Simulation summary

| Formula | Space group | Case | Functional | Remark | Result | observed |
|---|---|---|---|---|---|---|
| TaNbS4 | - | freestanding sheet | GGA-PBEsol | - | lattice parameter a 3.299 angstrom; mean nearest-neighbor separation 2.454 angstrom; height difference Δz between the highest and lowest atoms 3.148 angstrom; mean separation ⟨d⟩ between tantalum and its 6 closest neighbors 2.457 angstrom; mean separation ⟨d⟩ between niobium and its 6 closest neighbors 2.465 angstrom | - |
| ThCoGa4 | Cmcm | (110) surface, 11.9 Å film | r²SCAN | - | mean nearest-neighbor separation 2.536 angstrom; slab thickness between the outermost nuclei 10.79 angstrom; smallest interatomic separation 2.330 angstrom | - |
| Y3HoN4 | Pm-3m | - | AM05+U | doubtful: the run may have ended in a false, metastable or unconverged electronic or spin state | average DOS within approximately ±0.4 eV of the Fermi level 0.439 states/eV per atom; spin polarization around the Fermi energy -91.08 %; largest local spin magnetic moment μ_spin 3.712 μ_B | - |
| SnGe | F-43m | - | GGA-PBEsol | - | average DOS within approximately ±0.4 eV of the Fermi level 0.059 states/eV per atom | - |
| AgBiOTe | P4/nmm | - | SevenNet-l3i5 (machine-learned potential) | - | formation enthalpy -0.59 eV atom⁻¹ | - |
| CoAg (11-20) surface | P-6m2 | t_film = 6.7 Å | GGA-PBEsol | - | electron work function 4.39 eV | - |
| Ta2O5 | Pmmn | (010) surface, 13.1 Å film | GGA-PBE | - | electron affinity (EA) 4.43 eV | Ta2O5 (phase not stated): electron affinity 3.3 eV |
| PtNiGeSi (100) surface | Pmn2_1 | t_film = 7.1 Å | GGA-PBEsol | - | mean nearest-neighbor separation 2.335 angstrom; slab thickness between the outermost nuclei 5.432 angstrom; smallest interatomic separation 2.260 angstrom | - |
| TaNbC | P3m1 | - | PET-OMAD-S (machine-learned potential) | without LO-TO splitting | highest phonon wavenumber at q = 0 (without LO–TO splitting) 647 1/cm | - |
| W3Ge2Si4 (010) surface | C2/m | t_film = 9.2 Å | GGA-PBE | - | average DOS within approximately ±0.2 eV of the Fermi level 0.579 states/eV per atom | - |
| LaPtGe | I4_1md | - | r²SCAN+rVV10 | doubtful: it includes the strain energy of another functional's geometry | formation enthalpy -1.21 eV atom⁻¹ | - |
| NiP (010) surface | Pbca | t_film = 10.3 Å | WC | - | electron work function 5.09 eV | - |
| MgSc2Al | Fm-3m | (110) surface, 7.3 Å film | GGA-PBEsol | - | average DOS within approximately ±0.2 eV of the Fermi level 0.939 states/eV per atom | - |
| SnPbS2 (110) surface | P4/mmm | t_film = 5.9 Å | LAK | - | calculated energy gap 1.62 eV | bulk SnPbS2 (Pnma): optical gap 1.05 eV |
| InGaSe2 | P6_3mc | freestanding sheet, layer count 1 | optB88-vdW | doubtful | E_vac − E_VBM 6.26 eV | - |
| Al3AsSb2 (010) surface | Imm2 | t_film = 6.4 Å | GGA-PBEsol | - | surface energy σ 0.70 J/m² | - |
| AlVC2 | P3m1 | neutral Al on the vanadium site (Al_V) (5-fold site), 32-atom simulation cell, with respect to the elemental phases | r²SCAN+rVV10 | doubtful: it includes the strain energy of another functional's geometry | ΔEf 0.89 eV | - |
| MgSnS2 (110) surface | P4/mmm | t_film = 8.4 Å | GGA-PBE | doubtful: the k-mesh, or the interpolation on it, may be too coarse | electron work function 3.36 eV | - |
| vacancy-ordered double perovskite Cs2SnBr6 (111) surface | - | t_film = 18.7 Å | r²SCAN | - | calculated minimum direct band gap 1.954 eV | - |
| marcasite-type CuSe2 | - | neutral native Se interstitial (Se_i), 24-atom supercell, Se-rich conditions | PET-MAD-S 1.6 (machine-learned potential) | - | ΔEf 2.38 eV | - |
| SrGe2 | P-3m1 | neutral Ge vacancy, 27-atom cell | GGA-PBEsol | - | average outward displacement of the defect's nearest neighbors -0.397 angstrom; max. displacement of host atoms 0.440 angstrom | - |
| Si5C3 | Pm | neutral Si vacancy (site 3 of 5), 32-atom cell | LAK | - | average DOS within approximately ±0.4 eV of the Fermi level 0.063 states/eV per atom | - |
| Y3Ti3Al2C2 | P4mm | neutral Al vacancy (8-fold site), 30-atom cell | r²SCAN | - | average DOS within approximately ±0.4 eV of the Fermi level 0.766 states/eV per atom | - |
| C49 TiSi2 | Cmcm | - | LDA | - | formation enthalpy -0.64 eV atom⁻¹ | TiSi2 (orthorhombic, Fddd): formation enthalpy -0.62 eV/atom |
| AlN (110) surface | F-43m | t_film = 4.7 Å | PBE0@PBE | - | calculated minimum direct band gap 4.077 eV | AlN (F-43m): smallest direct gap 5.93 eV (film, spectroscopic ellipsometry) |
| Ge15Si | Pm | P replacing Ge (P_Ge) (site 7 of 15), 6.67% P doping | LDA | - | calculated energy gap between occupied and unoccupied states 0.000 eV | - |
| Ga2AlPAs2 | P3m1 | - | PET-OMAD-S (machine-learned potential) | - | atomic volume 21.9 Å^3/atom | - |
| TiNbCu2 | P2/m | (001) surface, 8.8 Å film | GGA-PBE | doubtful: it includes the strain energy of another functional's geometry | surface energy σ 1.94 J/m² | - |
| CrMoCN (11-20) surface | P-6m2 | t_film = 5.5 Å | GGA-PBE | doubtful | electron work function 3.88 eV | - |
| InBP2 | R3m | - | r²SCAN+SOC | doubtful: it includes the strain energy of another functional's geometry | formation enthalpy 0.07 eV atom⁻¹ | - |
| HfTiO4 (010) surface | Pc | t_film = 9.9 Å | GGA-PBEsol | - | mean nearest-neighbor separation 1.879 angstrom; slab thickness between the outermost nuclei 9.331 angstrom; smallest interatomic separation 1.763 angstrom | - |
| CdHgSSe | P3m1 | - | PET-MAD-S 1.6 (machine-learned potential) | - | atomic volume 27.5 Å^3/atom | - |